When KAgThS<sub>3</sub> (Cmcm, No. 63) is calculated with DFT (r2SCAN), the crystallographic density D<sub>x</sub> is 4.98 g cm⁻³, the formation energy with respect to competing phases is -20 meV atom⁻¹ and the crystal binding energy relative to isolated atoms is 4.72 eV per atom.
We ran DFT (r2SCAN) on Sc<sub>2</sub>NiIn<sub>2</sub>Sn<sub>4</sub> (Cmmm, No. 65) and found that its crystallographic density D<sub>x</sub> is 7.10 g cm⁻³, its formation energy with respect to competing phases is 8 meV atom⁻¹, its crystal binding energy relative to isolated atoms is 3.77 eV per atom and its DOS(E<sub>F</sub>) is 0.437 per eV per atom.
When CrAsO4 (P21/c) is calculated with r²SCAN+U, the volume is 9.5 Å³ per atom.
When B2 TiPd (Pm-3m) is calculated with DFT (PBE), the crystallographic density D<sub>x</sub> is 8.00 g cm⁻³, the formation energy with respect to competing phases is 79 meV atom⁻¹, the crystal binding energy relative to isolated atoms is 4.96 eV per atom and the DOS(E<sub>F</sub>) is 1.62 per eV per atom.
When CuScS<sub>2</sub> (P3m1, No. 156) is calculated with DFT (PBE), the volume is 18.4 Å³ per atom. In experiments on CuScS2 (P3m1), the volume is 18.40 Å³/atom (diffraction).
When CsAlSeI2 (Immm) (start: r²SCAN) is calculated with G0W0@r²SCAN, the lowest direct QP gap from one-shot GW starting from r2SCAN is 5.10 eV and the offset of the smallest direct gap above the band gap in G0W0 starting from r2SCAN is 0.00 eV.
We ran DFT (r2SCAN) on BaCu3O4 (Cmmm) and found that its highest magnetic moment on any atom is 0.57 μB and its volume magnetization μ<sub>0M</sub> is 0.00 T.
When FePO<sub>4</sub> (P1, No. 1) is calculated with r²SCAN+U, the highest magnetic moment on any atom is 3.86 μB, the volume magnetization μ<sub>0M</sub> is 0.00 T and the magnetic energy difference ΔE = E<sub>other</sub> − E<sub>FM</sub> (lowest-energy other order) is -16.6 meV per magnetic atom. In the lab, FePO4 (Pnma) shows an ordered moment of 4.15 μB (for Fe, at 2 K, by neutron diffraction, on a powder).
We ran r²SCAN+rVV10 on Rb<sub>3</sub>K<sub>5</sub>Be<sub>8</sub>O<sub>12</sub> (Pm, No. 6) and found that its volume is 14.7 Å³ per atom.
We ran DFT (r2SCAN) on LaFe2Ni3 (P6/mmm) and found that its magnetization M is 1.19 Bohr magnetons per atom.
When Li<sub>4</sub>Rh<sub>9</sub>Zn<sub>3</sub>Ga<sub>2</sub> (P-3m1, No. 164) is calculated with DFT (r2SCAN), the magnetization M is 0.00 Bohr magnetons per atom.
When La<sub>3</sub>Ir<sub>4</sub>Si<sub>4</sub> (Immm, No. 71) is calculated with DFT (PBE), the crystallographic density D<sub>x</sub> is 9.92 g cm⁻³, the formation energy with respect to competing phases is 15 meV atom⁻¹, the crystal binding energy relative to isolated atoms is 6.47 eV per atom and the DOS(E<sub>F</sub>) is 0.53 per eV per atom.
When ZrCuSiP (P4/nmm, No. 129) is calculated with r²SCAN+rVV10, the crystallographic density D<sub>x</sub> is 5.88 g cm⁻³, the formation energy with respect to competing phases is 7 meV atom⁻¹, the crystal binding energy relative to isolated atoms is 5.43 eV per atom and the DOS(E<sub>F</sub>) is 0.14 per eV per atom.
We ran DFT (r2SCAN) on Li<sub>5</sub>Ni<sub>2</sub>N<sub>3</sub> (C2/m, No. 12) and found that its theoretical energy gap is 0.92 eV.
When CsTaCl<sub>6</sub> (C2/c, No. 15) is calculated with rev-vdW-DF2, the crystallographic density D<sub>x</sub> is 3.84 g cm⁻³ and the formation energy with respect to competing phases is -82 meV atom⁻¹.
When Ca<sub>2</sub>BC<sub>2</sub>N<sub>2</sub>(CN) (R3m, No. 160) is calculated with DFT (r2SCAN), the crystallographic density D<sub>x</sub> is 2.08 g cm⁻³, the formation energy with respect to competing phases is 622 meV atom⁻¹ and the crystal binding energy relative to isolated atoms is 5.57 eV per atom.
We ran DFT (r2SCAN) on TlAuF<sub>4</sub> (P4/mbm, No. 127) and found that its magnetization M is 0.00 Bohr magnetons per atom.
We ran r²SCAN+U on CsKCo<sub>2</sub>O<sub>4</sub> (P4mm, No. 99) and found that its crystallographic density D<sub>x</sub> is 4.48 g cm⁻³ and its formation energy with respect to competing phases is 41 meV atom⁻¹.
When Li<sub>3</sub>SbS<sub>4</sub> (Pmn2<sub>1</sub>, No. 31) is calculated with DFT (r2SCAN), the ion-clamped dielectric constant (r²SCAN) is 4.10.
We ran DFT (r2SCAN) on KPtP (P2<sub>1</sub>3, No. 198) and found that its volume is 22.4 Å³ per atom.
When LiNiCr<sub>4</sub>S<sub>8</sub> (F-43m, No. 216) (transition: Curie) is calculated with r²SCAN linear response, mean field, the mean-field Curie temperature from linear-response theory is 605 K.
When BaGa<sub>2</sub>SnSe<sub>6</sub> (P1, No. 1) is calculated with r²SCAN+rVV10, the volume is 27.7 Å³ per atom.
We ran DFT (r2SCAN) on CuScO<sub>3</sub> (R3c, No. 161) and found that its crystallographic density D<sub>x</sub> is 4.99 g cm⁻³ and its crystal binding energy relative to isolated atoms is 5.45 eV per atom.
We ran DFT (r2SCAN) on Li<sub>5</sub>PbSn (R3m, No. 160) and found that its shear modulus of elasticity is 23 GPa and its elastic modulus is 55 GPa.